{"formula": "KNbO3", "sg": "R3m", "expt.": "KNbO3 (distorted perovskite, Amm2): density = 4.62 g/cm³", "xc": "r2SCAN", "ρ_calc [g/cm^3]": 2.15, "energy relative to competing phases [meV/atom]": 795, "energy of cohesion [eV/atom]": 5.14}
{"formula": "K2Na2Au3", "sg": "P6/mmm", "xc": "PBE", "ρ_calc [g/cm^3]": 6.45, "energy relative to competing phases [meV/atom]": 84, "energy of cohesion [eV/atom]": 2.07, "electronic DOS g(EF) [per eV per atom]": 0.31}
{"formula": "SrYbSn", "sg": "Pnma", "xc": "PBE", "atomic volume [Å^3/atom]": 34.8}
{"formula": "RhPd2H5", "sg": "I-4m2", "xc": "r2SCAN", "magnetic moment [Bohr magnetons per atom]": 0.00}
{"formula": "chalcopyrite beryllium silicon nitride", "expt.": "BeSiN2 (wurtzite, P63mc): density = 3.24 g/cm³ (X-ray density)", "xc": "HSE06", "calculated minimum direct band gap [eV]": 4.87, "ρ_calc [g/cm^3]": 3.27}
{"formula": "CrCl2·2H2O", "sg": "C2/m", "xc": "r2SCAN+rVV10", "ρ_calc [g/cm^3]": 2.36, "energy relative to competing phases [meV/atom]": 34, "energy of cohesion [eV/atom]": 3.60}
{"formula": "UPtIn", "sg": "P-62m", "expt.": "saturation moment per atom = 0.0833 μB (Fe2P type, polycrystal, 4.2 K, spontaneous moment)", "xc": "r2SCAN", "magnetic moment [Bohr magnetons per atom]": 0.00}
{"formula": "FeOCl-type titanium(III) oxide chloride", "expt.": "density = 3.14 g/cm³ (298 K)", "xc": "PBE", "ρ_calc [g/cm^3]": 2.92, "energy relative to competing phases [meV/atom]": 12, "energy of cohesion [eV/atom]": 5.61, "electronic DOS g(EF) [per eV per atom]": 0.60}
{"formula": "V2N (divanadium nitride)", "sg": "Pmmn", "xc": "r2SCAN+D3", "magnetic moment [Bohr magnetons per atom]": 0.00}
{"formula": "K2CoSe2", "sg": "Ibam", "xc": "r2SCAN", "atomic volume [Å^3/atom]": 28.9}
{"formula": "Hf5BeGe3", "sg": "P63/mcm", "xc": "r2SCAN", "atomic volume [Å^3/atom]": 17.5}
{"formula": "Li4Ba5Cd2S9", "sg": "R3m", "xc": "PBEsol", "magnetic moment [Bohr magnetons per atom]": 0.00}
{"formula": "CsRbPd", "sg": "Pnma", "xc": "r2SCAN", "magnetic moment [Bohr magnetons per atom]": 0.00}
{"formula": "TcO(SO4)", "sg": "C2/c", "xc": "r2SCAN", "highest magnetic moment on any atom [Bohr magnetons]": 1.28, "saturation magnetisation μ_0M_s [T]": 0.00}
{"formula": "ordered KW1.5Mo1.5Se3", "sg": "P-6", "xc": "r2SCAN", "atomic volume [Å^3/atom]": 23.6}
{"formula": "KTlF4", "sg": "I41/amd", "xc": "HSE06", "calculated VBM–CBM gap [eV]": 3.52}
{"formula": "Ti4MoAl3", "sg": "R-3m", "xc": "PBE", "atomic volume [Å^3/atom]": 16.1}
{"formula": "Sr2LaNbO6", "sg": "Pc", "xc": "r2SCAN", "E_form [eV/atom]": -3.30}
{"formula": "RbFe4Pa3O12", "sg": "Amm2", "xc": "r2SCAN+U", "ρ_calc [g/cm^3]": 6.75, "energy relative to competing phases [meV/atom]": 42}
{"formula": "Rb2VCl6", "sg": "I4/mmm", "xc": "r2SCAN+U", "calculated minimum direct band gap [eV]": 0.99}
{"formula": "Na2Zn2O3", "sg": "P21/c", "expt.": "volume = 12.91 Å³/atom (diffraction)", "xc": "r2SCAN", "atomic volume [Å^3/atom]": 12.7}
{"formula": "Li5BO4", "sg": "I41md", "xc": "r2SCAN+rVV10", "ρ_calc [g/cm^3]": 2.17, "energy of cohesion [eV/atom]": 4.77}
{"formula": "Ra3Pr2O6", "sg": "R3", "xc": "r2SCAN", "E_form [eV/atom]": -2.96}
{"formula": "Ba2SrMoO6", "sg": "P21/c", "xc": "PBEsol", "E_form [eV/atom]": -2.71}
{"formula": "ThNI", "sg": "R-3m", "xc": "r2SCAN+rVV10", "magnetic moment [Bohr magnetons per atom]": 0.00}
{"formula": "Mn5Co3Si2", "sg": "I41md", "xc": "r2SCAN+rVV10", "highest magnetic moment on any atom [Bohr magnetons]": 3.25}
{"formula": "Li3SmBi2", "sg": "P-3m1", "xc": "r2SCAN", "remark": "4f levels left out", "calculated VBM–CBM gap [eV]": 0.00}
{"formula": "Rb2Fe4O7", "sg": "P-31m", "xc": "r2SCAN+U", "atomic volume [Å^3/atom]": 12.8}
{"formula": "Ba3InB9O18", "sg": "P63/m", "xc": "r2SCAN+rVV10", "ρ_calc [g/cm^3]": 4.22, "energy relative to competing phases [meV/atom]": 18, "energy of cohesion [eV/atom]": 6.59}
{"formula": "KYHgSn", "sg": "F-43m", "xc": "r2SCAN", "ρ_calc [g/cm^3]": 6.38, "energy of cohesion [eV/atom]": 2.53}
{"formula": "RbNaSnSe2", "sg": "Pnma", "xc": "r2SCAN+rVV10", "magnetic moment [Bohr magnetons per atom]": 0.00}
{"formula": "Fe5Co3", "sg": "R-3m", "xc": "r2SCAN", "highest magnetic moment on any atom [Bohr magnetons]": 2.99, "saturation magnetisation μ_0M_s [T]": 2.44, "magnitude of the spin polarisation P at the Fermi energy [%]": 12, "lowest energy among non-FM spin configurations, referenced to FM [meV per magnetic atom]": 169}